First-principles data

orthorhombic K₂Mg₃SiP₄ [C222] was studied in LAK, where its average volume per atom equals 24.2 Å³/atom.

Within r2SCAN meta-GGA, monoclinic Be₂TcN₃ [Cm] is found to have an average volume per atom of 8.9 Å³/atom.

hexagonal Nb₇N₁₂ [P6̄] was studied in r2SCAN meta-GGA, where its average volume per atom equals 9.6 Å³/atom.

Within DFT (PBE), Rh3Sn [P4/mmm] is found to have an average volume per atom of 15.5 Å³/atom.

orthorhombic CuTaS₃ [Pnma] was studied in HSE06 hybrid DFT, where its average volume per atom equals 20.2 Å³/atom. Measurements on CuTaS3 (Pnma) find a volume of 19.80 Å³/atom (diffraction).

trigonal NaAgPdF₆ [P312] was studied in r2SCAN+rVV10, where its average volume per atom equals 14.2 Å³/atom.

Re3Se4Br [P-1] was studied in r2SCAN+rVV10, where its average volume per atom equals 23.3 Å³/atom. When Re3Se4Br (P21/c) is measured, the volume is 24.55 Å³/atom (diffraction).

Within r2SCAN0, elpasolite Cs₂NaLuF₆ is found to have an average volume per atom of 17.9 Å³/atom.

La2CI2 [R-3m] was studied in r2SCAN+D4, where its average volume per atom equals 32.0 Å³/atom.

monoclinic Eu₂H(BO₃) [C2/m] was studied in r2SCAN+rVV10, where its average volume per atom equals 13.1 Å³/atom.

hexagonal tungstia (WO₃) [P6mm] was studied in r2SCAN meta-GGA, where its average volume per atom equals 15.2 Å³/atom. Measurements on WO3 (P21/c) find a volume of 13.22 Å³/atom (diffraction).

Within r2SCAN+rVV10, cubic Cs₂NaGaBr₆ [Fm3̄m] is found to have an average volume per atom of 31.7 Å³/atom.

Within DFT (PBE), orthorhombic Na₂CuP [Cmcm] is found to have an average volume per atom of 20.0 Å³/atom. Experiment gives it a volume of 20.05 Å³/atom (diffraction).

Within r2SCAN meta-GGA, hexagonal YNi₃Cu₂ [P6/mmm] is found to have an average volume per atom of 13.6 Å³/atom.

Within r2SCAN meta-GGA, monoclinic CuPSe₄ [C2/c] is found to have an average volume per atom of 29.5 Å³/atom.

Within r2SCAN meta-GGA, orthorhombic MoReOs [Ama2] is found to have an average volume per atom of 14.8 Å³/atom.